| compound | symmetry | case | lab value | method | remark | result |
|---|---|---|---|---|---|---|
| orthorhombic ordered Sc$_{0.5}$Al$_{0.5}$N (010) | Pmmn, no. 59 | film thickness 6.5 Å | - | r2SCAN | - | calculated band gap 1.7 eV |
| monoclinic ordered RuGe$_{0.5}$Si$_{0.5}$ | P2$_1$, no. 4 | - | - | PET-OMat-S (machine-learned potential) | without LO-TO splitting | highest zone-center phonon 409 cm⁻¹ |
| TaNbP2 | Imm2 | (100) surface, 6.6 Å film | - | PBEsol | - | work function 4.7 eV |
| SnHfS$_2$SeTe | - | nanosheet | - | PBE | - | energy of mixing from Sn2S2SeTe and Hf2S2SeTe as such sheets 12.31 meV/atom |
| hexagonal ScHf$_5$ intermetallic | P$\bar{6}$2m, no. 189 | scandium-site tantalum (TaSc), 1 out of 6 | - | r2SCAN | - | density of states within about 0.4 eV of the Fermi level 0.739 states/eV per atom |
| orthorhombic ordered In$_{0.5}$Ga$_{0.5}$N (010) | Pmc2$_1$, no. 26 | film thickness 17.5 Å | - | PBEsol | - | mean distance to the nearest neighbour 1.985 Å; distance between the film's outermost nuclei 15.42 Å; shortest distance between two atoms 1.932 Å |
| ScAlO3 perovskite | Pnma | (001) surface, 9.9 Å film | - | PBE | - | calculated smallest direct gap 3.522 eV |
| trigonal tantalum molybdenum nitride (TaMoN$_2$) | P$\bar{3}$m1, no. 164 | - | - | SevenNet-0 (machine-learned potential) | - | volume 11 Å³ per atom |
| rock-salt ZrN (001) | - | film thickness 4.6 Å | - | PBE | doubtful: it includes the strain energy of another functional's geometry | surface energy 1.4 J/m² |
| B1 SrSe | - | - | volume = 30.23 Å³/atom (diffraction) | AM05 | - | volume 30 Å³ per atom |
| orthorhombic PbCl$_2$ | - | lead-site antimony (SbPb), Sb doping level: 12.5% | PbCl2 (Pnma): band gap = 4.86 eV (probably a direct gap, at an unstated temperature, from optical spectra, on microcrystals embedded in NaCl) | HSE06@PBE | - | calculated widest gap near the Fermi level 2.248 eV; calculated gap between filled and empty levels 1.563 eV; net spin moment of the cell 1 μB; largest spin moment on one atom 0.318 μB |
| TiCrSb2 | P-3m1 | (10-10) surface, 14.0 Å film | - | LDA | - | density of states within about 0.2 eV of the Fermi level 0.641 states/eV per atom; spin polarisation near the Fermi level 9.63 %; largest spin moment on one atom 2.744 μB |
| PtPdSi2 | P21/m | (010) surface, 5.3 Å film | - | rev-vdW-DF2 | - | density of states within about 0.2 eV of the Fermi level 0.388 states/eV per atom |
| hexagonal aluminum silicide (Al$_3$Si) | P6$_3$/mmc, no. 194 | - | - | PBE | - | volume 16 Å³ per atom |
| A-type Lu2O3 | P-3m1 | (10-11) surface, 8.1 Å film | - | vdW-DF-C09 | - | ionization energy 5.5 eV |
| Mg2SnO4 | Pbam | (010) surface, 4.9 Å film | - | rigid-ion Morse (force field) | - | surface energy 1.2 J/m² |
| orthorhombic gallium aluminum antimonide (Ga$_5$Al$_2$Sb$_7$) | Imm2, no. 44 | gallium-site silicon (SiGa) (site 1 of 3), 1 out of 10 | - | r2SCAN | - | lattice constant a 4.375 Å; lattice constant b 30.46 Å; lattice constant c 6.131 Å; mean distance from the doped site to its 4 nearest neighbours 2.641 Å; change in volume per atom 0.586 % |
| monoclinic titanium aluminum silicide (Ti$_4$AlSi$_3$) | Pm, no. 6 | silicon-site gallium (GaSi) (site 2 of 3), Ga doping level: 16.7% | - | LDA | - | density of states within about 0.4 eV of the Fermi level 0.571 states/eV per atom |
| trigonal ordered Ge$_{0.375}$Si$_{0.625}$ | P3m1, no. 156 | germanium-site phosphorus (PGe) (site 3 of 3), 1 out of 12 | - | LDA | doubtful: it includes the strain energy of another functional's geometry | substitution energy 0.3 eV |
| hexagonal WSeS | P$\bar{6}$m2, no. 187 | neutral vacant tungsten site (VW) (next to 6 S), 24-atom cell, chemical potentials of the pure elements | - | PBE | doubtful: it includes the strain energy of another functional's geometry | formation energy 6.1 eV |
| triclinic lithium copper molybdenum oxide (Li$_2$CuMo$_2$O$_8$) | P$\bar{1}$, no. 2 | - | - | PBE+U | - | magnetic moment 0.1 μB per atom |
| fcc Ni | - | substitutional carbon (CNi), 1 out of 27 | - | r2SCAN | - | density of states within about 0.4 eV of the Fermi level 1.132 states/eV per atom; spin polarisation near the Fermi level -68.79 %; net spin moment of the cell 16.32 μB; largest spin moment on one atom 0.809 μB |
| In2GaAl3Sb5As | Cm | - | - | PET-OMat-S (machine-learned potential) | - | longitudinal speed of sound in a polycrystal 4.075 km/s; transverse speed of sound in a polycrystal 2.299 km/s; elastic Debye temperature 242.4 K |
| rock-salt CaTe (110) | - | film thickness 6.7 Å | CaTe (Fm-3m): electron affinity = 3.53 eV (temperature dependence of conductivity and thermionic emission) | LAK | - | electron affinity 2.9 eV |